Calculated properties

SevenNet-l3i5 (machine-learned potential) run on pyrite-type platinum diphosphide finished: formation energy per atom = -0.7 eV/atom
GGA-PBE run on CsO3Cl (R3m), +1.5% biaxial strain in the (11-20) plane, other dimensions held finished: lowest optical phonon frequency at Γ (imaginary shown as negative) = 49.82 cm-1, orientationally averaged electronic relative permittivity ε_r,∞ = 2.332, directionally averaged long-wavelength refractive index = 1.527 [expt.: unstrained CsO3Cl (R3m): refractive index = 1.587 (powder, at 589 nm, in the basal plane, grain immersion in white light)]
GGA-PBE run on antiperovskite Sc3TlC finished: density = 6.167 g/cm3, mean NN distance = 2.467 Å, a = 4.556 Å, average Tl-site bond length (12 nearest neighbors) = 3.222 Å [expt.: a = 4.517 Å (cubic antiperovskite)]
optB88-vdW run on HfSnS4, sheet finished: electron affinity χ = 6.6 eV
r²SCAN run on L10 NiZn finished: density of states within about 0.2 eV of the Fermi energy = 0.285 states/eV per atom, average electron speed at the Fermi level = 7.635 10⁵ m/s
PET-OMAD-S (machine-learned potential) run on K2PtCl6-type rubidium hexachlorotitanate finished: volume = 27 Å³/atom [expt.: volume = 27.13 Å³/atom (diffraction)]
HSEsol run on InBGaAl2N5 (R3m) finished: calculated bandgap energy = 2.2 eV
GGA-PBE run on Cr2MoO9 (Cmmm) finished: volume = 14 Å³/atom
r²SCAN run on stannite Cu2CoSiS4, +1.6% biaxial strain in the (001) plane finished: a = 5.268 Å, unit cell dimension c = 10.23 Å, density = 4.002 g/cm3, mean NN distance = 2.211 Å, shortest S–neighbor distance in the first coordination shell = 2.161 Å, first-shell S bond distance (max.) = 2.322 Å [expt.: unstrained Cu2CoSiS4 (I-42m): a = 5.264, c = 10.316 Å (X-ray powder diffraction); unstrained Cu2CoSiS4 (tetragonal, I-42m): density = 3.96 g/cm³ (calculated from X-ray cell)]
PBE0 run on ordered AlAs0.5P0.5 (R3m) finished: calculated smallest direct gap = 3.662 eV
r²SCAN run on Nb3Si (Pm-3m) finished: density of states within about 0.2 eV of the Fermi energy = 0.903 states/eV per atom, average electron speed at the Fermi level = 3.123 10⁵ m/s
GGA-PBE run on Hf2W2C3 (R-3m), +1% uniaxial strain along [0001] finished: average Poisson strain = -0.201 %